We ran HSE06 on Ir4Cu(101) in #87 (9.6 Å thick) (remark: doubtful: it includes the strain energy of another functional's geometry) and found that its γ_surf is 3.00 J m⁻². When a neutral Ir monovacancy in CaMg4Ir in #51 (supercell size: 24 atoms) is calculated with r2SCAN+rVV10, the average DOS within approximately ±0.4 eV of the Fermi level is 0.509 states/eV per atom. When CuSiO3 in #51 is calculated with r2SCAN+D3(BJ) (remark: not the ground state), the theoretical widest band gap in the vicinity of the Fermi level is 1.520 eV and the theoretical energy gap between occupied and unoccupied states is 1.331 eV. Experimentally, CuSiO3 (dehydrated dioptase, R-3) has a band gap of 3.52 eV (powder, 300 K, UV-VIS reflectance). When B2 GdAl(110) (7.6 Å thick) is calculated with PBEsol, the workfunction is 3.56 eV. We ran r2SCAN on a neutral Ru-on-Ag antisite (next to 8 Ag and 4 Ru) in VRuAg2 in P4/nmm (32-atom cell) and found that its average DOS within approximately ±0.4 eV of the Fermi level is 0.567 states/eV per atom. When a Cr substitutional on Cu in chalcopyrite CuAlS2 in #122 (1-in-10 replacement) is calculated with r2SCAN, the substitutional energy is 0.41 eV. When an As substitutional on S (site 1 of 3) in MgZn5S3Te3 in #156 (1-in-9 replacement) is calculated with r2SCAN, the substitutional energy is 1.94 eV. We ran PBEsol on YAlGe in #139 and found that its average DOS within approximately ±0.4 eV of the Fermi level is 0.418 states/eV per atom. When a B substitutional on Ga in ordered Sc0.5Ga0.25Al0.25N in #6 (1-in-4 replacement) is calculated with PBEsol, the substitutional energy is 0.67 eV. When Nb substituting for Ti in K2TiAs2 in Ibam (1 in 6) is calculated with AM05, the theoretical energy gap between occupied and unoccupied states is 0.000 eV. We ran HSE06 on the (100) surface of TiIrAu in C2/m (13.1 Å film) and found that its theoretical band-gap energy is 0.00 eV. When the (010) surface of BiInO3 in Pna21 (8.4 Å film) is calculated with r2SCAN+D3(BJ), the γ_surf is 1.12 J m⁻². We ran r2SCAN+SOC on Sc3TaNb2C6(010) in #12 (4.8 Å thick) (remark: doubtful: it includes the strain energy of another functional's geometry) and found that its γ_surf is 3.37 J m⁻². We ran PBEsol on LiHf2N3 in #12 (remark: doubtful: it relaxed to a cell whose proportions differ from the given one's by over 8%) and found that its average electron effective mass is 0.58 m0. When SrCa2Cu3O6 in #12 is calculated with HSE06, the theoretical band-gap energy is 0.00 eV. When Rb3K3Cd6As5P in #157 is calculated with PET-OMat-S (machine-learned potential), the transverse acoustic velocity v_T in polycrystalline form is 1.962 km s⁻¹ and the Debye temperature (elastic) is 203.5 K. We ran vdW-DF-C09 on PdTl2Br2Cl4(100) in #139 (6.9 Å thick) (remark: doubtful: it includes the strain energy of another functional's geometry) and found that its γ_surf is 0.26 J m⁻². We ran LDA on a (101) film of Ti5Sb3 (about 7 Å thick, with Nb for the outermost Ti) and found that its workfunction is 3.96 eV. When a neutral Se vacancy (3-fold site) in a sheet of Bi2SSe2 (35-atom cell) is calculated with HSE06, the distance between the outermost atomic planes is 6.807 angstrom, the average outward relaxation of the first-neighbor shell around the defect is -0.096 angstrom and the largest displacement of a host atom is 0.162 angstrom. When a Sc substitutional on Ta in TaRuNiCu in #47 (1-in-8 replacement) is calculated with PBEsol, the average DOS within approximately ±0.4 eV of the Fermi level is 0.398 states/eV per atom. We ran MACE-MPA-0 (machine-learned potential) on a W substitutional on Mo in MoNi3 in #194 (1-in-6 replacement) and found that its substitutional energy is -0.04 eV. We ran r2SCAN+D3(BJ) on a neutral Al vacancy (site 1 of 2) in dhcp Al in P63/mmc (36-atom cell) and found that its average DOS within approximately ±0.4 eV of the Fermi level is 0.355 states/eV per atom. We ran GAM on Cu4TiTe4 in #121 and found that its average volume per atom is 26.4 A^3/atom. We ran r2SCAN on neutral N in an interstitial position in CaScGa in #129 (24-atom cell, chemical potentials of the pure elements) and found that its defect formation enthalpy ΔH_f is -1.79 eV.